Computed values

ferroelectric LiTaO$_3$ (R3c), +0.8% uniaxial strain along [0001]
functional: PBEsol
mean transverse normal strain: -0.232 %

ordered Mg$_{0.25}$Cd$_{0.5}$Zn$_{0.25}$O (Pmmm)
functional: r2SCAN
E$_{form}$: -1.6 eV/atom

Ba2TiSnO6 (P4/mmm), +4.5% uniaxial strain along [110]
functional: rigid-ion Morse (force field)
atomic volume: 14 Å3/atom

CoSe (P63/mmc), at 8 GPa
functional: PBEsol
minimum optical phonon frequency ω$_{min}$ at the Γ point (imaginary modes negative): 117.4 cm⁻¹

Na6NBi (P-6m2)
functional: PET-MAD-S 1.6 (machine-learned potential)
atomic volume: 24 Å3/atom

Al$_3$PAsSb (P3m1)
functional: r2SCAN
minimum optical phonon frequency ω$_{min}$ at the Γ point (imaginary modes negative): 59.09 cm⁻¹

zincblende GaN, on the lattice of AlN
functional: PBE
static dielectric constant κ: 9
experimental value: unstrained GaN (zincblende, F-43m): static permittivity = 9.3

wurtzite GaAs (P63mc), +1% biaxial strain in the (10-10) plane
functional: PBEsol
minimum optical phonon frequency ω$_{min}$ at the Γ point (imaginary modes negative): 55.59 cm⁻¹

2H-WSe2 (P63/mmc), -3% biaxial strain in the (0001) plane
functional: PBE+D3(BJ)
electron effective mass m*: 0.37 m₀

theta-Al$_2$O$_3$ (C2/m)
functional: LDA
electron effective mass m*: 0.38 m₀

wurtzite InAs
functional: PBE+D3
minimum optical phonon frequency ω$_{min}$ at the Γ point (imaginary modes negative): 37.02 cm⁻¹

In$_2$VCS (P$\bar{6}$m2)
functional: PET-OMat-S (machine-learned potential)
remark: without LO-TO splitting
highest Γ-point phonon frequency: 535 cm⁻¹

Al$_3$NP$_2$ (P3m1)
functional: PET-MAD-S 1.6 (machine-learned potential)
remark: without LO-TO splitting
highest Γ-point phonon frequency: 691 cm⁻¹

TaWIr$_2$ (P4/mmm)
functional: PBEsol
volumetric mass density: 20.50 g/cm³
average nearest-neighbor distance: 2.751 angstrom
cell length a: 2.793 angstrom
lattice constant c: 7.778 angstrom
avg. NN distance at the W site (12 neighbors): 2.756 angstrom

PbS (P63/mmc)
functional: PET-OMAD-S (machine-learned potential)
atomic volume: 31 Å3/atom
experimental value: PbS (Fm-3m): volume = 25.98 Å³/atom (200 K, diffraction)

ordered Mg$_{0.5}$Zn$_{0.5}$Te (P$\bar{4}$m2), +2.4% biaxial strain in the (110) plane
functional: PBE
atomic volume: 33 Å3/atom